Computed values

Ir2AuZn3 [P4/mmm], (110) surface, 4.4 Å film by r2SCAN => calculated E<sub>gap</sub> 0.00 eV
orthorhombic germanium(II) sulfide [Pnma, orthorhombic], 2D sheet, 2-layer by LDA (VWN) => calculated E<sub>gap</sub> 1.24 eV; vs experiment: GeS (Pnma): band gap 1.6 eV (nanostructure, 60 layers, absorption edge)